Calculated properties

C2N4O4S3 (space group C2/c, #15), at 3 GPa; MACE-MPA-0+D3(BJ) (machine-learned potential); atomic volume 13.7 Å^3/atom; vs experiment: C2N4O4S3 (C2/c) at ambient pressure: volume = 15.61 Å³/atom (293 K, diffraction)